Calculated properties

GeHf3O8 (C2); PBEsol (remark: doubtful); formation energy per atom: -2.81 eV atom⁻¹
Ba4NiRe2O12 (R3m); PBE+U; largest single-site spin moment (m_max): 1.770 Bohr magnetons
Ge2CO2 (I-4m2), under biaxial strain of -1.6% in the (001) plane; PBE+D3(BJ); static dielectric constant: 8.7
NaAgSe (P4/nmm); PBE; arithmetic mean of the Voigt and Reuss shear moduli: 16.44 GPa; Young's modulus (Voigt–Reuss–Hill average): 42.85 GPa; elastic stiffness coefficient c11: 61.34 GPa; elastic stiffness coefficient c12: 17.85 GPa; elastic stiffness coefficient c13: 27.60 GPa
W2MoS3Se3, two-dimensional structure, isotropic in-plane strain of +3%; GLLB-SC; computed E_g: 1.54 eV
Ta2MoHg (Fm-3m); PET-OMAD-S (machine-learned potential); formation energy per atom: 0.26 eV atom⁻¹
rhombohedral LaAlO3 (R-3c); PBEsol (remark: without LO-TO splitting); highest-frequency Γ mode without LO–TO splitting: 755 cm^-1
NaHg3 (Pm-3m); PET-MAD-S 1.6 (machine-learned potential); V/N: 24.8 Å³ per atom
In4AsN3 (P-43m), ε_[111] = +2.25%, uniaxial; PBE; E(ε) − E(0): 3.469 meV/atom; applied uniaxial stress (σ > 0 for tension): 2.871 GPa
CoNiSi2 (P21); r²SCAN; DOS near E_F (about ±0.2 eV): 0.384 states/eV per atom
ordered Sn0.25Ge0.75O2 (P2), ε_[001] = +1%, uniaxial; HSE06@PBE; computed direct gap E_g,dir: 3.275 eV
Pb4SnS3Se2 (I4mm); LAK (remark: doubtful: it includes the strain energy of another functional's geometry); formation energy per atom: -0.64 eV atom⁻¹
Ba6SiGeO10 (I-42m), -1% biaxial strain in the (110) plane; MACE-MPA-0 (machine-learned potential); V/N: 17.7 Å³ per atom
MnSe2 (Pnma), on the lattice of MnS2; LDA; magnetic moment: 0.00 μ_B/atom [measured: MnSe2 (P-3m1): saturation moment per atom 1.3 μB (monolayer, film, approximate, MBE-grown on GaSe-seeded GaAs)]
AlBN2 (Pmc21); PBEsol (remark: without LO-TO splitting); highest-frequency Γ mode without LO–TO splitting: 1008 cm^-1
Sr2TiRuO6 (I4/m); PBEsol (remark: doubtful: it includes the strain energy of another functional's geometry); formation energy per atom: -2.57 eV atom⁻¹
HfTiVN3 (C2/c); PBE; V/N: 10.2 Å³ per atom
HfW (Cmmm); WC; DOS near E_F (about ±0.2 eV): 1.203 states/eV per atom; ⟨v_F⟩: 4.984 10⁵ m/s
MoAs (P63/mmc); SevenNet-l3i5 (machine-learned potential); V/N: 16.3 Å³ per atom
Ba3SrMo4O16 (P1), +1.5% (010) biaxial strain, out-of-plane dimension fixed; r²SCAN; average nearest-neighbor distance: 1.931 Å; shortest bond length from Sr to its first coordination sphere: 2.664 Å; maximum distance from Sr to its first-shell neighbors: 2.712 Å
LaScHf2O7 (C2); LDA; computed E_g: 4.00 eV
Pb4SnSe5 (R-3m), +1% biaxial strain in the (0001) plane; PBEsol; relative change in the (0001) interplanar spacing: -1.077 %
Cu2GaScO4 (P-3m1); PBEsol; arithmetic mean of the Voigt and Reuss shear moduli: 50.21 GPa; Young's modulus (Voigt–Reuss–Hill average): 135.8 GPa; elastic stiffness coefficient c11: 215.6 GPa; elastic stiffness coefficient c12: 80.57 GPa; elastic stiffness coefficient c13: 109.0 GPa
GeTe (Ibam); rev-vdW-DF2; V/N: 35.8 Å³ per atom [measured: GeTe (Fm-3m): volume 27.16 Å³/atom (diffraction)]
ordered Ge0.75Si0.25 (P-4m2), ε_[001] = -1%, uniaxial; Tersoff (force field); E(ε) − E(0): 0.766 meV/atom; applied uniaxial stress (σ > 0 for tension): -1.115 GPa
WMoS2Se2 (R3m); PBE+D3(BJ) (remark: without LO-TO splitting); highest-frequency Γ mode without LO–TO splitting: 439 cm^-1
B1 InN; PBEsol; arithmetic mean of the Voigt and Reuss shear moduli: 105.8 GPa; Young's modulus (Voigt–Reuss–Hill average): 265.9 GPa; elastic stiffness coefficient c11: 291.9 GPa; elastic stiffness coefficient c12: 126.6 GPa; elastic stiffness coefficient c44: 124.8 GPa; VRH Poisson's ratio: 0.256
Ir2FeSn (Fm-3m); LDA; formation energy per atom: 0.13 eV atom⁻¹
Sc3Y2GaN6 (R3); PBEsol; V/N: 14.1 Å³ per atom
wurtzite ZnS; LDA; mass density: 4.329 g cm⁻³; average nearest-neighbor distance: 2.297 Å; a-axis length: 3.745 Å; c-axis length: 6.154 Å; mean distance between the sulfur site and the 4 closest atoms: 2.298 Å [measured: density 4.09 g/cm³ (wurtzite 2H, X-ray density), a = 3.82, c = 6.238 Å (wurtzite)]
ordered Hf0.75Zr0.25Se2 (P2/m), under biaxial strain of +0.75% in the (100) plane; PBE+D3(BJ); computed E_g: 0.21 eV
Ta2InSnS4 (P-6m2), ε_[0001] = +1.5%, uniaxial; PBEsol; DOS near E_F (about ±0.4 eV): 0.355 states/eV per atom; E(ε) − E(0): 2.084 meV/atom; applied uniaxial stress (σ > 0 for tension): 2.148 GPa